CuHg2Te3 in Imm2, orthorhombic was studied in r2SCAN+rVV10, where its volume equals 30.7 Å³/atom.
NiRhAs in P4/nmm, tetragonal was studied in r2SCAN, where its volume equals 13.1 Å³/atom. Measurements on it find a volume of 12.93 Å³/atom (diffraction).